Calculated properties

| Compound | Space group | System | measured | Method | Remark | Result |
|---|---|---|---|---|---|---|
| hexagonal ordered Ti1.5Zr0.5BiP | P-6m2 | - | - | HSE12s+SOC | - | calculated bandgap energy 0.00 eV |
| triclinic CsH5P2O8 | P-1 | +3% biaxial strain in the (100) plane | - | DFT (r2SCAN) | - | CBM effective mass 0.51 m_0 |
| monoclinic Co2Fe2Ni3 | Cm | - | - | BEEF-vdW | - | density of states within about 0.2 eV of the Fermi energy 1.032 states/eV per atom; spin polarisation of the electronic states near the Fermi level -72.08 %; largest single-site spin moment (m_max) 2.666 μ_B |
| tetragonal CoPd6Al | P4/mmm | - | - | DFT (PBEsol) | not the ground state; doubtful | E_f -0.28 eV per atom |
| rhombohedral C5P4 | R3c | - | - | HSE06+D3(BJ) | - | calculated direct band gap 3.526 eV; harmonic average of the effective mass of holes over crystal directions 1.237 m_0 |
| Ca3SiO | Imma | - | - | DFT (PBEsol) | - | E_f -1.55 eV per atom |
| trigonal PbBeZn2Se4 | P3m1 | - | - | r2SCANh | - | calculated direct band gap 1.992 eV |
| MnZnGa4O8 | F-43m | +1% biaxial strain in the (111) plane | - | hybrid DFT (HSE06) | - | calculated bandgap energy 2.73 eV |
| monoclinic C4H2N2Se4 | P21/c | at 4.5 GPa | - | rVV10 | - | lattice constant a 4.087 Å; cell length b 11.56 Å; unit cell dimension c 6.987 Å; ρ_calc 4.070 g/cm³; mean nearest-neighbour distance 1.424 Å; average distance from the Se site to its first coordination shell 1.869 Å |
| CuCd2AlTe4 | I-42m | - | - | PET-MAD-S 1.6 (machine-learned potential) | - | min. optical phonon freq. at Γ (imag. as negative) 45.98 cm-1 |
| SrPd2O6 | P-31m | - | - | DFT (LDA) | - | density of states within about 0.2 eV of the Fermi energy 1.096 states/eV per atom |
| monoclinic Li2NiBr5 | Cm | +1.6% biaxial strain in the (010) plane, other dimensions held | - | DFT (PBEsol) | - | mean nearest-neighbour distance 2.450 Å; shortest Li–neighbor distance in the first coordination shell 2.618 Å; maximum distance from Li to its first-shell neighbors 2.665 Å |
| Heusler FeCo2In | Fm-3m | - | - | BEEF-vdW | - | density of states within about 0.2 eV of the Fermi energy 0.437 states/eV per atom; average vF 4.692 10⁵ m/s; spin polarisation of the electronic states near the Fermi level -5.46 %; Hill shear modulus 61.69 GPa; Young's modulus E in the Hill approximation 162.8 GPa; elastic constant C11 198.3 GPa |
| defect chalcopyrite CoGa2S4 | - | spins parallel | - | DFT (r2SCAN) | - | largest single-site spin moment (m_max) 2.413 μ_B |
| Pb2H3Cl | P-3m1 | - | - | DFT (r2SCAN) | doubtful: the gap is so narrow that the bands may be inverted | CBM effective mass 0.20 m_0 |
| BaNaAlF6 | P312 | at 1.5 GPa | BaNaAlF6 (Pna21) at ambient pressure: volume = 13.93 Å³/atom (diffraction) | MACE-MPA-0 (machine-learned potential) | - | mean atomic volume 15.7 A^3/atom |
| stannite-type Cu2ZnSiTe4 | - | - | - | SCAN+rVV10 | - | mean atomic volume 25.9 A^3/atom |
| Mg2Pb3S4Se | Imm2 | - | - | hybrid DFT (HSE06) | - | mean atomic volume 30.7 A^3/atom |
| orthorhombic MgY3Rh3Zn2 | Amm2 | - | - | DFT (PBEsol) | - | density of states within about 0.2 eV of the Fermi energy 0.531 states/eV per atom |
| orthorhombic MgS | Cmcm | - | - | hybrid DFT (HSE06) | - | calculated direct band gap 4.207 eV |
| MgTiZn | P4/nmm | - | - | DFT (PBEsol) | without LO-TO splitting | highest phonon wavenumber at q = 0 (without LO–TO splitting) 267 cm-1 |
| ZnNi2Br6 | P-31m | on the lattice of CdNi2Br6 | - | HLE16 | - | calculated bandgap energy 1.23 eV |
| MoNiAg2Al6 | Amm2 | at 3 GPa | - | HISS | - | calculated bandgap energy 0.00 eV |
| monoclinic Pb2CdS2Se | C2 | - | - | hybrid DFT (HSE06) | - | calculated bandgap energy 1.03 eV |
| hexagonal Ti4InAs3 | P63/mmc | +3% biaxial strain in the (11-20) plane | - | DFT (PBEsol) | - | mean atomic volume 18.4 A^3/atom |
| U3O8 | Cmcm | - | U3O8 (Amm2): band gap = 1.89 eV (film, UV-vis spectroscopy) | DFT (PBEsol) | doubtful | calculated bandgap energy 0.00 eV |
| BiSbOS2 | Cmc21 | - | - | hybrid DFT (HSE06) | - | calculated direct band gap 1.621 eV |
| MoInO4 | P-3m1 | - | - | hybrid DFT (HSE06) | doubtful | harmonic average of the effective mass of holes over crystal directions 3.586 m_0 |
| orthorhombic Cs2PdF3Cl | Amm2 | - | - | DFT (PBEsol) | - | E_f -1.98 eV per atom |
| tetragonal Be2Cd3SSe4 | I-4m2 | - | - | DFT (PBEsol) | - | CBM effective mass 0.12 m_0 |
| Na2SrBe2F8 | R-3m | - | - | PBE0 | - | calculated direct band gap 10.11 eV |
| C6H5FN2O2 | P21/c | - | volume = 9.74 Å³/atom (120 K, diffraction) | r2SCAN+D3(BJ) | - | mean atomic volume 9.4 A^3/atom |